B2 RuAl in Pm$\bar{3}$m, no. 221, -1.5% strain applied along the [001] axis; PET-OMAD-S (machine-learned potential); cell volume per atom 13.1 Å³ per atom; vs observed: unstrained RuAl (Pm-3m): volume 13.39 Å³/atom (diffraction)
orthorhombic SnMgO$_{2}$ in Imma, no. 74, +1% equibiaxial strain in (001); rev-vdW-DF2; computed E$_{g}$^dir 1.884 eV
α-quartz GeO2 in P3121; DFT (PBE) (remark: doubtful); Hill-averaged Poisson ratio 0.222; vs observed: GeO2 (amorphous): Poisson's ratio 0.192
zinc blende PbSe; DFT (PBEsol); cell volume per atom 39.1 Å³ per atom; vs observed: PbSe (Fm-3m): volume 28.67 Å³/atom (298 K, diffraction)
orthorhombic FeNi$_{3}$B$_{2}$ in Fmm2, no. 42, +1.5% equibiaxial strain in (100); DFT (PBEsol); net magnetic moment μ 0.38 μB per atom
Pt3PdGeSi3 in Pm, on the lattice of Pt3NiGeSi3; DFT (PBE); D(E) averaged from about 0.2 eV below to about 0.2 eV above E$_{F}$ 0.251 states/eV per atom
CrCdSTe in P3m1, +1% uniaxial strain along [1-100]; DFT (PBEsol); net magnetic moment μ 0.87 μB per atom
GeSi9 in I-4; HSE06@PBE; computed E$_{gap}$ 1.11 eV
rhombohedral NbMo$_{3}$ in R$\bar{3}$m, no. 166; r2SCAN meta-GGA; D(E) averaged from about 0.2 eV below to about 0.2 eV above E$_{F}$ 0.465 states/eV per atom; mean Fermi velocity ⟨v$_{F}$⟩ 7.666 10⁵ m/s
stannite Cu$_{2}$CdGeSe$_{4}$ in I$\bar{4}$2m, no. 121, -1.2% equibiaxial strain in (001); PET-OMAD-S (machine-learned potential); strain energy per atom 1.311 meV/atom; direction-averaged in-plane stress σ$_{ip}$ (positive for tension) -0.796 GPa
orthorhombic ordered SnTe$_{0.5}$Se$_{0.5}$ in Pmc2$_{1}$, no. 26, at the lattice parameters of Ge$_{2}$TeSe; r²SCAN+rVV10; D(E) averaged from about 0.4 eV below to about 0.4 eV above E$_{F}$ 0.099 states/eV per atom
rhombohedral KNbO3 in R3m; GLLB-SC; computed E$_{g}$^dir 5.414 eV
galena (PbS); AM05 (remark: without LO-TO splitting); highest-frequency Γ mode without LO–TO splitting 59 cm^-1; vs observed: highest zone-centre phonon 65 cm⁻¹ (at 300 K)
double perovskite Ba$_{2}$FeWO$_{6}$ in Fm$\bar{3}$m, no. 225; DFT-LDA; net magnetic moment μ 0.40 μB per atom
4H-SiC in P6$_{3}$mc, no. 186, +0.5% equibiaxial strain in (0001); revPBE; cell volume per atom 10.8 Å³ per atom; vs observed: unstrained SiC (24-layer polytype, R3m): volume 10.37 Å³/atom (diffraction)
tetragonal Hf$_{2}$TiCN$_{2}$ in I4/mmm, no. 139; MACE-MPA-0 (machine-learned potential); cell volume per atom 11.2 Å³ per atom